The (11-20) face of LaYPS (R3m) (slab thickness = 6.1 Å) was studied in r2SCAN+D3(BJ)+SOC, where its electronic DOS in a window of about ±0.2 eV centered on the Fermi energy equals 0.395 states/eV per atom.
The (010) surface of WRh2 (Pnma) (6.5 Å film) was studied in r2SCAN, where its electronic DOS in a window of about ±0.2 eV centered on the Fermi energy equals 0.982 states/eV per atom.
Within HSE06, the calcium gold silicide CaAu2Si2 (I4/mmm) is found to have an electronic DOS in a window of about ±0.2 eV centered on the Fermi energy of 0.223 states/eV per atom.
Zr2AuAg (I4/mmm) was studied in WC, where its electronic DOS in a window of about ±0.2 eV centered on the Fermi energy equals 1.045 states/eV per atom and its ⟨vF⟩ equals 4.949 10⁵ m/s.
AuSnBi (P3m1) was studied in r2SCAN-L, where its electronic DOS in a window of about ±0.2 eV centered on the Fermi energy equals 0.479 states/eV per atom and its ⟨vF⟩ equals 10.55 10⁵ m/s.
The (100) face of tungsten tantalum arsenide WTaAs3 (C2/m) (slab thickness = 11.0 Å) was studied in HSE12s, where its electronic DOS in a window of about ±0.2 eV centered on the Fermi energy equals 0.430 states/eV per atom.
The (100) face of Rh-Ag-Ga compound Rh2AgGa2 (P4/mbm) (slab thickness = 10.6 Å) was studied in r2SCAN, where its electronic DOS in a window of about ±0.2 eV centered on the Fermi energy equals 0.431 states/eV per atom.
Within r2SCAN, the (001) surface of NbW (P4/nmm) (6.5 Å film) is found to have an electronic DOS in a window of about ±0.2 eV centered on the Fermi energy of 1.509 states/eV per atom.
The (100) face of Fe-Pd compound Fe4Pd5 (I4/mmm) (slab thickness = 8.0 Å) was studied in optB88-vdW, where its electronic DOS in a window of about ±0.2 eV centered on the Fermi energy equals 0.954 states/eV per atom, its spin polarization near the Fermi level equals -65.05 % and its max. atomic spin moment ms equals 2.911 μB.
Heusler ZrCo2Al was studied in rVV10, where its electronic DOS in a window of about ±0.2 eV centered on the Fermi energy equals 0.418 states/eV per atom, its ⟨vF⟩ equals 3.521 10⁵ m/s, its spin polarization near the Fermi level equals 80.66 % and its max. atomic spin moment ms equals 0.599 μB.
A (110) film of Ti2MoAl (about 14 Å thick, with Nb for the outermost Ti) was studied in HSEsol, where its electronic DOS in a window of about ±0.2 eV centered on the Fermi energy equals 0.517 states/eV per atom.
Within r2SCAN, a film, in (11-20) orientation, of In-Ga-Bi compound InGa4Bi (≈7-Å-thick layer) (remark: doubtful) is found to have an electronic DOS in a window of about ±0.2 eV centered on the Fermi energy of 0.412 states/eV per atom.
Within r2SCAN+rVV10, the (0001) surface of Y2Ga3Al3 (R-3m) (9.3 Å film) (remark: doubtful) is found to have an electronic DOS in a window of about ±0.2 eV centered on the Fermi energy of 0.595 states/eV per atom.
HoTiGe (P4/nmm) was studied in PBEsol, where its electronic DOS in a window of about ±0.2 eV centered on the Fermi energy equals 2.125 states/eV per atom, its spin polarization near the Fermi level equals -49.87 % and its max. atomic spin moment ms equals 3.684 μB. Measurements on HoTiGe (P4/nmm) find an ordered moment of 10 μB (for Ho, at 2 K, by neutron diffraction, on a powder).
Within PBEsol, the (010) surface of Ti6VRh5 (Cmmm) (12.9 Å film) is found to have an electronic DOS in a window of about ±0.2 eV centered on the Fermi energy of 0.881 states/eV per atom.
A film, in (11-20) orientation, of gold bismuth arsenide AuBi2As (thickness ≈ 10 Å, indices referred to the ordered cell) was studied in PBEsol (remark: doubtful), where its electronic DOS in a window of about ±0.2 eV centered on the Fermi energy equals 0.440 states/eV per atom.